Within SevenNet-l3i5 (machine-learned potential), a sheet of Bi4SSe5 is found to have a heat of formation of -0.4 eV/atom.

HfTaVSi6 in P2 was studied in MACE-MPA-0 (machine-learned potential), where its Voigt–Reuss–Hill shear modulus equals 122.5 GPa, its Young's modulus E in the Hill approximation equals 302.3 GPa, its Voigt-Reuss-Hill Poisson ratio ν_VRH equals 0.234, its aggregate compressional wave velocity V_P equals 6.914 km s⁻¹, its isotropic aggregate V_S equals 4.077 km s⁻¹ and its elastic Debye temperature θ_D equals 551.7 K.

4H-GeC in P63mc (+1% biaxial strain in the (0001) plane) was studied in GGA-PBEsol, where its effective mass of electrons equals 0.35 m0.

Within HSE, Ba₂LaTaO₆ in #12 is found to have a calculated lowest direct bandgap of 5.280 eV.

GeTi₂O₆ in #21 was studied in GGA-PBEsol (remark: doubtful: it includes the strain energy of another functional's geometry), where its heat of formation equals -2.5 eV/atom.

Within r²SCAN, ZnSiN₂ (zinc silicon nitride) in #166 (applied [0001]–[112̄0] shear of +5.4%) is found to have a calculated lowest direct bandgap of 2.826 eV.

Within rev-vdW-DF2, ordered SnS₁.₅Se₀.₅ in #156 is found to have a heat of formation of -0.2 eV/atom.

Sn₂Pb₅Si in #156 was studied in DFT-LDA, where its calculated band gap equals 0.0 eV.

ordered Hg₀.₂Cd₀.₈S in #160 was studied in GGA-PBEsol (remark: without LO-TO splitting), where its highest phonon wavenumber at q = 0 (without LO–TO splitting) equals 294 cm^-1.

Within GGA-PBE, HfZr₂Nb₂N₅ in #160 (at p = 4 GPa) is found to have a D(E) averaged from about 0.2 eV below to about 0.2 eV above E_F of 0.356 states/eV per atom.

Within PET-OMat-S (machine-learned potential), In7AlAs6Sb2 in Pm is found to have a Voigt–Reuss–Hill shear modulus of 24.04 GPa, a Young's modulus E in the Hill approximation of 61.42 GPa, a Voigt-Reuss-Hill Poisson ratio ν_VRH of 0.278, an empirically predicted hardness H_V of 3.630 GPa, an aggregate compressional wave velocity V_P of 3.879 km s⁻¹ and an isotropic aggregate V_S of 2.152 km s⁻¹.

RhAl₃Cu₂ in #99 (at p = 1.5 GPa) was studied in SCAN, where its D(E) averaged from about 0.2 eV below to about 0.2 eV above E_F equals 0.346 states/eV per atom.

clinopyroxene MgGeO3 in C2/c (+1.5% uniaxial strain along [001]) was studied in SevenNet-l3i5+D3(BJ) (machine-learned potential), where its E_strain equals 1.505 meV/atom and its axial stress under uniaxial loading (tensile positive) equals 2.930 GPa.

Within PET-OMAD-S (machine-learned potential), ordered AlAs₀.₂₅Sb₀.₇₅ in #121 is found to have a volume per atom of 27 Å^3/atom.

KSrCO₃F in #187 (-0.75% uniaxial deformation along [0001]) was studied in GGA-PBEsol, where its softest optical mode frequency at q = 0 (negative if unstable) equals 51.70 cm^-1, its average high-frequency dielectric constant equals 2.378, its zero-frequency electronic refractive index (directional average) equals 1.542 and its Δn (n_e − n_o) equals -0.122. In the lab, unstrained KSrCO3F (P-6m2) shows a size of the birefringence of 0.1049 (at 1064 nm, refractive indices measured at five wavelengths).

Pt₂Co₂SiGe₃ in #6 was studied in DFT-LDA, where its heat of formation equals -0.4 eV/atom.

BaHfSi₃O₉ in #188 was studied in DFT-LDA (remark: doubtful: it includes the strain energy of another functional's geometry), where its heat of formation equals -3.3 eV/atom.

Within DFT-LDA, NbHf₃Se₂Te₆ in #156 is found to have a D(E) averaged from about 0.4 eV below to about 0.4 eV above E_F of 0.524 states/eV per atom.

SrMg₂PAs in #99 was studied in GGA-PBEsol, where its volume per atom equals 27 Å^3/atom.

Within GGA-PBEsol, Y₃AlO₆ in #8 is found to have a ρ of 4.659 g/cm³, a mean distance to the closest neighbouring atom of 2.010 Å, a cell parameter a of 13.20 Å, a unit-cell edge length b of 3.457 Å, a lattice parameter c of 6.096 Å and a β angle of the conventional unit cell of 92.93 deg.

Sn₂PtS₅Se in #156 (+1% uniaxial deformation along [0001]) was studied in PET-OMat-S+D3(BJ) (machine-learned potential), where its volume per atom equals 21 Å^3/atom.

Within PBE+D3(BJ), In₄Te₂SeS in #156 is found to have a cell parameter a of 4.138 Å, a lattice parameter c of 16.74 Å, a ρ of 5.523 g/cm³, a mean distance to the closest neighbouring atom of 2.719 Å, a distance from tellurium to the closest atom in its first coordination shell of 2.807 Å and a longest center-to-vertex distance in the Te coordination polyhedron of 2.811 Å.

Bi2Se3 in Pnma (at 3 GPa) was studied in DFT-LDA, where its cell parameter a equals 11.24 Å, its unit-cell edge length b equals 4.016 Å, its lattice parameter c equals 11.06 Å, its ρ equals 8.712 g/cm³, its mean distance to the closest neighbouring atom equals 2.785 Å and its distance from bismuth to the closest atom in its first coordination shell equals 2.748 Å. As measured, Bi2Se3 (Pnma) has a = 11.83, b = 4.09, c = 11.62 Å (diffraction, on the paper's own axes). As measured, Bi2Se3 (R-3m) at ambient pressure has a density of 7.51 g/cm³ (298 K).

ScAlAs₂ in #62 was studied in MACE-MPA-0 (machine-learned potential), where its heat of formation equals -0.7 eV/atom.

Within DFT-LDA, WMoSe₂Te₂ in #156 (at p = 1 GPa) is found to have a m_h* (harmonic average over directions) of 1.010 m0.

A sheet of Mo2Se3Te was studied in rSCAN (remark: doubtful), where its ionisation energy equals 5.7 eV.

CdZnSe2 in P3m1 (+1.5% uniaxial strain along [0001], other dimensions held) was studied in PBE+D3(BJ), where its effective mass of electrons equals 0.07 m0.

Within r²SCAN, Fe2SeTe in P4mm (remark: doubtful: it includes the strain energy of another functional's geometry) is found to have a heat of formation of -0.1 eV/atom.

Within GGA-PBE, LiFe₆P₄ in #187 is found to have a heat of formation of -0.5 eV/atom.

quartz-type germanium(IV) oxide (under biaxial strain of +1% in the (0001) plane) was studied in GGA-PBEsol, where its effective mass of electrons equals 0.41 m0.

ordered Sn₀.₅Ge₀.₅ in #69 (applied [010]–[100] shear of +1.5%) was studied in GGA-PBE (remark: without LO-TO splitting), where its highest phonon wavenumber at q = 0 (without LO–TO splitting) equals 192 cm^-1.

Within PET-OMat-S (machine-learned potential), α-germanium(II) telluride (under biaxial strain of +0.75% in the (0001) plane) is found to have a softest optical mode frequency at q = 0 (negative if unstable) of 92.14 cm^-1.